KBaPO4 (Pnma): calculated and measured properties

Volume
- calculated, r²SCAN: 15.6 Å³/atom
- calculated, r²SCAN+rVV10: 15.31 Å³/atom
- experiment: 15.55 Å³/atom (diffraction)